Na2ZnGeO4 [Pc] (element: Na, temperature: 600, vacancies: 2) was studied in PET-MAD, by classical dynamics, where its base-10 logarithm of the sodium ion conductivity (or its upper limit) at 600 K with 2% vacancies on the sodium sublattice from molecular dynamics using a universal machine-learning potential equals -1.73 S/cm and its activation energy for Na diffusion with 2% Na vacancies from MD with a universal potential equals 0.24 eV.
kagome CoSn was studied in r2SCAN meta-GGA, where its computed E$_{gap}$ equals 0.00 eV. As measured, it has a band gap of 0 eV (metallic, no gap).
Ca$_{3}$CdO$_{4}$ [No. 221] was studied in r2SCAN meta-GGA, where its calculated density equals 4.54 g/cc, its decomposition energy ΔE$_{d}$ (compound minus competing phases) equals 2 meV/atom and its E$_{coh}$ equals 5.07 eV per atom.
Within HSE06 hybrid DFT, La$_{7}$Gd$_{9}$Si$_{8}$O$_{40}$ [No. 1] is found to have a computed E$_{gap}$ of 6.33 eV.